{"compound": "Rb2GeF6", "space_group": "P-3m1", "method": "HSE", "cell volume per atom [Å³ per atom]": 16.4, "expt.": "volume = 15.61 Å³/atom (diffraction)"}
{"compound": "Rb2CuF6", "space_group": "#139", "method": "r²SCAN", "cell volume per atom [Å³ per atom]": 16.7}
{"compound": "LiTaN2", "space_group": "R-3m", "method": "r²SCAN", "cell volume per atom [Å³ per atom]": 10.4}
{"compound": "Cu4Hf3O8", "space_group": "#166", "method": "r²SCAN", "cell volume per atom [Å³ per atom]": 13.9}
{"compound": "Rb2HgNiF6", "space_group": "#123", "method": "r2SCAN+U", "cell volume per atom [Å³ per atom]": 16.3}
{"compound": "BaGeOsO6", "space_group": "P312", "method": "r²SCAN", "cell volume per atom [Å³ per atom]": 14.6}
{"compound": "Cs2SrI4", "space_group": "#139", "method": "r2SCAN+rVV10", "cell volume per atom [Å³ per atom]": 54.3}
{"compound": "Mn3S16", "space_group": "P1", "method": "GGA-PBE", "cell volume per atom [Å³ per atom]": 27.7}
{"compound": "ordered Ge0.5Si0.5F4", "space_group": "#215", "method": "r2SCAN+D4", "cell volume per atom [Å³ per atom]": 15.1}
{"compound": "K4OBr2", "space_group": "I4/mmm", "method": "GGA-PBE", "cell volume per atom [Å³ per atom]": 32.7, "expt.": "volume = 31.25 Å³/atom (diffraction)"}
{"compound": "Mn3ZnBi4", "space_group": "#194", "method": "r2SCAN+rVV10", "cell volume per atom [Å³ per atom]": 23.4}
{"compound": "LaMnCoGe2", "space_group": "#129", "method": "r²SCAN", "cell volume per atom [Å³ per atom]": 18.5}
{"compound": "LuCoBe", "space_group": "Pnma", "method": "r²SCAN", "cell volume per atom [Å³ per atom]": 14.4}
{"compound": "MoNi2P3", "space_group": "#187", "method": "r²SCAN", "cell volume per atom [Å³ per atom]": 13.0}
{"compound": "BaAgP", "space_group": "#109", "method": "GGA-PBEsol", "cell volume per atom [Å³ per atom]": 24.9, "expt.": "BaAgP (P63/mmc): volume = 25.76 Å³/atom (diffraction)"}
{"compound": "KCl3", "space_group": "#10", "method": "r²SCAN", "cell volume per atom [Å³ per atom]": 32.7}
{"compound": "KBeAuS2", "space_group": "#67", "method": "HSEsol", "cell volume per atom [Å³ per atom]": 21.8}
{"compound": "LuFeSi", "space_group": "#62", "method": "r²SCAN", "cell volume per atom [Å³ per atom]": 16.8}
{"compound": "Cr2Os3O10", "space_group": "#136", "method": "r2SCAN+U", "cell volume per atom [Å³ per atom]": 10.5}
{"compound": "BaAl2As2O7", "space_group": "R32", "method": "r²SCAN", "cell volume per atom [Å³ per atom]": 16.4}
{"compound": "Na2MnSe4", "space_group": "#122", "method": "r²SCAN", "cell volume per atom [Å³ per atom]": 26.3}
{"compound": "Ba2Fe2O5", "space_group": "#15", "method": "r²SCAN", "cell volume per atom [Å³ per atom]": 16.5}
{"compound": "RbLiSe", "space_group": "#129", "method": "GGA-PBE", "cell volume per atom [Å³ per atom]": 27.2}
{"compound": "K2TeOF4", "space_group": "Cmcm", "method": "r2SCAN+rVV10", "cell volume per atom [Å³ per atom]": 16.8, "expt.": "volume = 17.95 Å³/atom (diffraction)"}
{"compound": "CsLuS2", "space_group": "#194", "method": "r²SCAN", "cell volume per atom [Å³ per atom]": 27.8}
{"compound": "LiZnAl4As5", "space_group": "#82", "method": "r²SCAN", "cell volume per atom [Å³ per atom]": 21.3}
{"compound": "Cm3NCl6", "space_group": "P-1", "method": "r2SCAN+rVV10", "cell volume per atom [Å³ per atom]": 25.2}
{"compound": "Li2O", "space_group": "#129", "method": "r²SCAN", "cell volume per atom [Å³ per atom]": 8.0, "expt.": "Li2O (Fm-3m): volume = 8.19 Å³/atom (diffraction)"}
{"compound": "RbNa4Br5", "space_group": "I-4", "method": "r2SCAN+rVV10", "cell volume per atom [Å³ per atom]": 37.2}
{"compound": "NpIr2Ge2", "space_group": "#12", "method": "r²SCAN", "cell volume per atom [Å³ per atom]": 19.4}
{"compound": "KMn6O12", "space_group": "#2", "method": "r2SCAN+U", "cell volume per atom [Å³ per atom]": 14.9}
{"compound": "Na5In2Te6", "space_group": "#36", "method": "r2SCAN+rVV10", "cell volume per atom [Å³ per atom]": 30.9, "expt.": "volume = 31.40 Å³/atom (diffraction)"}